Measurements on PbF2 (Fm-3m) find a volume of 18.02 Å³/atom (diffraction). With PET-OMat-S (machine-learned potential), we obtain for β-PbF$_{2}$ a volume per atom of 18.0 Å^3/atom.
Calculations on Al$_{2}$PAs [R3m] with PBE+D3(BJ) yield a volume per atom of 21.5 Å^3/atom.